First-principles data

the tungsten oxide WO2 [Pbcn] was studied in vdW-DF-cx (remark: doubtful: it includes the strain energy of another functional's geometry), where its formation enthalpy equals -2.10 eV per atom. As measured, WO2 (P21/c) has a formation enthalpy of -570 kJ/mol (298 K).
Within BEEF-vdW, the titanium lead nitride Ti2PbN [R-3m] is found to have an average DOS within approximately ±0.4 eV of the Fermi level of 0.657 states/eV per atom.
A freestanding sheet of VTeSe4 [C2/m] (1 monolayer) was studied in rVV10, where its cleavage energy equals 0.40 J/m2.
The (110) face of NbO-type WN (9.6-Å-thick slab) was studied in r2SCAN meta-GGA, where its average DOS within approximately ±0.2 eV of the Fermi level equals 0.421 states/eV per atom.
A freestanding sheet of PbZnSeTe [P3m1] (2 layers thick) was studied in DFT-LDA (remark: doubtful), where its electron affinity χ equals 4.92 eV.
Si substituting for Al (14-fold site) in NpFe4Al8 [I4/mmm] (6.25% Si) was studied in DFT (PBEsol) (remark: doubtful), where its average DOS within approximately ±0.4 eV of the Fermi level equals 0.987 states/eV per atom, its electron spin polarization in an energy window around EF equals 29.60 %, its total spin moment ms of the cell equals 16.58 μB and its largest single-site spin moment (m_max) equals 3.142 μB.
A neutral H interstitial in La2Ir2Ni [C2/m] (30-atom cell, from the pure elements) was studied in r2SCAN meta-GGA, where its formation energy E_f equals -0.25 eV.
Pt substituting for Co (next to 6 Co, 3 Cu and 5 Ti) in Ti3Co4Cu [R-3m] (1 in 16) was studied in r2SCAN meta-GGA, where its cell length a equals 4.154 Å, its cell parameter along the c axis equals 20.40 Å, its average bond length at the dopant site (14 nearest neighbors) equals 2.757 Å and its change in average atomic volume equals 4.506 %.
Within r2SCAN+D4, Ba5Sr2 [R-3m] is found to have a cell volume per atom of 61.5 Å³ per atom.
the Ir-Rh-Al compound Ir3Rh3Al8 [Pm] was studied in BEEF-vdW, where its formation enthalpy equals -0.85 eV per atom.
The (010) surface of Mo3Ag [Cmmm] (8.7 Å film) was studied in PET-OMat-S (machine-learned potential), where its surface energy γ equals 1.97 J/m2.
Within r2SCAN meta-GGA, the (100) surface of MgZnSe2 [Pna21] (10.6 Å film) is found to have a computed bandgap energy of 2.79 eV.
Within HSE06 hybrid DFT, a ruthenium atom occupying a tantalum lattice site (Ru_Ta) (6-fold site) in Ta4AlC3 MAX phase (3.12% Ru-doped) is found to have an average DOS within approximately ±0.4 eV of the Fermi level of 0.240 states/eV per atom.
Within r2SCAN meta-GGA, the neutral iodine self-interstitial (I_i) in Bi2InSe4I [C2/m] (24 atoms/cell) is found to have a maximum host-atom displacement of 1.750 Å.
Within HISS, the (0001) face of Ru-Rh compound RuRh3 [P6_3/mmc] (8.6-Å-thick slab) is found to have an average DOS within approximately ±0.2 eV of the Fermi level of 0.931 states/eV per atom.
Within DFT (PBEsol), CePd2In [P63/mmc] is found to have an average DOS within approximately ±0.2 eV of the Fermi level of 2.032 states/eV per atom, an electron spin polarization in an energy window around EF of 54.30 % and a largest single-site spin moment (m_max) of 0.468 μB. Measurements on it find an ordered moment of 0.11 μB (for Ce, In NMR and NQR in the antiferromagnetic state).